Computed values

alpha-LiFeO2-type LiInO2 (-3.6% biaxial strain parallel to (001)) was studied in PBEsol, where its strain energy equals 20.57 meV/atom and its average in-plane stress (tensile positive) equals -7.964 GPa. Sn3SSe5 (R3, #146) (+1.5% biaxial strain parallel to (0001), zero out-of-plane strain) was studied in PBE+D3(BJ), where its mean nearest-neighbor separation equals 2.688 Å, its minimum first-shell coordination distance d_min of Sn equals 2.627 Å and its longest Sn bond length in the first coordination shell equals 2.754 Å. Within PBE, a sheet of HfSSe (+1.6% biaxial strain in its plane) is found to have a strain energy of 5.512 meV/atom and an avg. in-plane σ2D (tension > 0) of 1.353 N/m. calcite-type CdCO3 (-0.75% biaxial strain parallel to (10-10)) was studied in r2SCAN, where its lattice constant c equals 16.17 Å, its ρ equals 4.980 g/cm3, its mean nearest-neighbor separation equals 1.491 Å, its minimum first-shell coordination distance d_min of Cd equals 2.293 Å, its longest Cd bond length in the first coordination shell equals 2.307 Å and its strain along the (10-10) plane normal equals 0.760 %. Experimentally, unstrained CdCO3 (calcite type, R-3c) has a = 4.923, c = 16.287 Å. Experimentally, unstrained CdCO3 (otavite, R-3c) has a density of 5.03 g/cm³. Within PBE+D3(BJ), NbSn3S4Se4 (Pm, #6) is found to have an average volume per atom of 24.0 Å3/atom. Within PBEsol, MgZn2O3 (P-3m1) is found to have an energy relative to the C2/m ordering with 50% unlike pairs of 3.332 meV/atom. Sn3CuO4 (P4mm, #99) was studied in LDA (remark: doubtful: it includes the strain energy of another functional's geometry), where its formation energy per atom equals -1.13 eV per atom. BaMgFeH6 (F-43m, #216) was studied in PBEsol, where its min. optical phonon freq. at Γ (imag. as negative) equals 52.50 cm-1 and its average high-frequency dielectric constant equals 6.015. Within PET-OMAD-S (machine-learned potential), ordered Sb0.5P1.5In (P-6m2, #187) is found to have a compression modulus of 74 GPa. WCrO6 (P21/m, #11) was studied in LDA, where its conduction-band effective mass equals 1.12 mₑ. LaYGa2O6 (I-42m, #121) was studied in PBEsol, where its formation energy per atom equals -2.77 eV per atom. Within AM05, ordered Ta0.25Nb0.75N (Pmm2, #25) is found to have a density of states within about 0.2 eV of the Fermi energy of 0.194 states/eV per atom. Within PBEsol, Ge3As4 (I-43d, #220) (+0.8% biaxial strain parallel to (001)) is found to have a min. optical phonon freq. at Γ (imag. as negative) of 38.98 cm-1. ordered Zr0.5Ti0.5O2 (I41/amd, #141) (+1.5% biaxial strain parallel to (100), zero out-of-plane strain) was studied in MACE-MPA-0+D3(BJ) (machine-learned potential), where its strain energy equals 8.135 meV/atom and its average in-plane stress (tensile positive) equals 6.628 GPa. Within PBE, MnRh2O4 (Fd-3m, #227) (sheared by +2.25% between the [001] and [110] axes) (remark: doubtful) is found to have an orientationally averaged effective hole mass (harmonic average) of 2.046 mₑ. Within PBE0, anatase HfO2 is found to have a calculated minimum direct band gap of 7.142 eV. In experiments on HfO2 (monoclinic, P21/c), the smallest direct gap is 5.61 eV (powder, 300 K, diffuse reflectance).